DFT results

formula; symmetry; case; theory; remark; result; experiment
Na3Ag2F5; Immm; (010) surface, 7.3 Å film; GGA-PBE; -; electron affinity 3.55 eV; -
NaTl-type LiCd; Fd-3m; (111) surface, 7.8 Å film; PET-MAD-S 1.6 (machine-learned potential); -; surface energy 0.70 J/m2; -
orthorhombic CdBeO2; Pmn21; -; HSE06@PBE; -; calculated band gap 2.30 eV; -
trigonal HfSeTe; P3m1; freestanding sheet, layer count 1; PET-MAD-S 1.6 (machine-learned potential); doubtful: it includes the strain energy of another functional's geometry; formation energy -1.24 eV/atom; -
AlN; Fm-3m; -; LDA; -; volume 8.1 Å³/atom; AlN (P63mc): volume 10.43 Å³/atom (diffraction)
rhombohedral Bi2MnTe4; R-3m; freestanding sheet, 2-layer stack; optB88-vdW; -; largest spin moment on one atom 4.425 μB; -
orthorhombic MoW5; Cmmm; (010) face, 6.8 Å thick film; GGA-PBE; -; surface energy 3.27 J/m2; -
trigonal Mg3P2; P-3m1; (11-20) face, 6.2 Å thick film; HSEsol; -; calculated smallest direct gap 1.290 eV; bulk Mg3P2 (Ia-3): band gap 1.6 eV (approximate value)
hexagonal ZrN; P63/mmc; neutral Zr-site vacancy, Zr-rich chemical potentials, 36 atoms per supercell, biaxial ε∥ = +0.8% in (0001); GGA-PBEsol; -; formation energy 4.72 eV; -
ZrHfTi2O8; P-1; -; GGA-PBE; -; energy of mixing from ZrTi3O8 and ZrHf3O8 in the C2/m structure 6.017 meV/atom; -
trigonal ordered SnSe0.25S1.75; P3m1; -; PBE+D3; -; lowest optical phonon at the zone centre (negative if imaginary) 69.05 cm⁻¹; -
B2 CdSc; Pm-3m; (110) face, 14.8 Å thick film; PET-MAD-S 1.6 (machine-learned potential); -; surface energy 1.24 J/m2; -